r2SCAN meta-GGA predicts that PbCd3SSe3 (Pmm2, #25) has a unit cell dimension a of 4.342 Å, a length of lattice vector b of 9.094 Å, a cell length c of 6.136 Å, a volumetric mass density of 5.574 g/cm^3 and an avg. NN distance r_NN of 2.653 Å.
DFT (PBEsol) predicts that Sr2SnSiGe (Pm) has a Debye characteristic temperature from elastic data of 265.0 K.
DFT-LDA gives Ca2Sn3PbTe6 (C2, #5) (remark: doubtful) an effective mass of electrons of 0.12 m0.
Measurements on TaPt2 (Cmcm) find a volume of 15.90 Å³/atom (diffraction). r2SCAN meta-GGA predicts that TaPt2 (Cmcm, #63) has a mean atomic volume of 16.1 Å3/atom.
HSE06 hybrid DFT predicts that SrAgBr6 (P-1, #2) has an electronic DOS in a window of about ±0.4 eV centered on the Fermi energy of 0.302 states/eV per atom.
Measurements on PdCoO2 (R-3m) find a plasma energy of 0.285 eV (along c, at room temperature, from a fit to reflectance spectra, on a single crystal) and a plasma energy of 4.13 eV (in the basal plane, at 295 K, from the optical conductivity, on a single crystal). DFT (PBEsol) gives delafossite PdCoO2 (R-3m, #166) (+0.5% uniaxial strain along [0001]) an electronic DOS in a window of about ±0.2 eV centered on the Fermi energy of 0.168 states/eV per atom, a mean Fermi speed of 5.107 10⁵ m/s, an isotropically averaged Drude plasma energy of 3.540 eV, a ħω_p,ab of 4.327 eV, a ρ × λ (directional average) of 22.55 10⁻¹⁶ Ω m² and an in-plane ρ_0 × λ (⊥ c) of 15.11 10⁻¹⁶ Ω m².
DFT (PBEsol) predicts that La4Au3Ge (Pmm2, #25) has a unit cell dimension a of 4.132 Å, a length of lattice vector b of 4.576 Å, a cell length c of 11.26 Å, a volumetric mass density of 9.508 g/cm^3, an avg. NN distance r_NN of 3.041 Å and an Au–neighbour distance averaged over the 9 closest atoms of 3.129 Å.
DFT (PBEsol) gives ZrRu3Si2 (P6/mmm) an electronic DOS in a window of about ±0.2 eV centered on the Fermi energy of 0.739 states/eV per atom, a Hill shear modulus of 109.3 GPa, a VRH Young's modulus of 282.5 GPa, a C11 of 346.3 GPa, a C12 of 131.4 GPa and a C13 of 176.8 GPa.
HSE06 hybrid DFT gives CaRu2Al3 (P4/mmm, #123) (remark: without LO-TO splitting) a highest phonon wavenumber at q = 0 (without LO–TO splitting) of 410 cm⁻¹.
DFT (PBEsol) predicts that RhIn2 (Fm-3m, #225) has an electrical resistivity at 300 K of 7.5 micro-ohm cm.
r²SCAN+rVV10 predicts that PbZn3Se3Te (R3m, #160) has a formation enthalpy of -0.60 eV per atom.
mBEEF predicts that HfTiAu2 (P4mm, #99) (at 2.5 GPa) has an electronic DOS in a window of about ±0.2 eV centered on the Fermi energy of 0.483 states/eV per atom and a mean Fermi speed of 4.639 10⁵ m/s.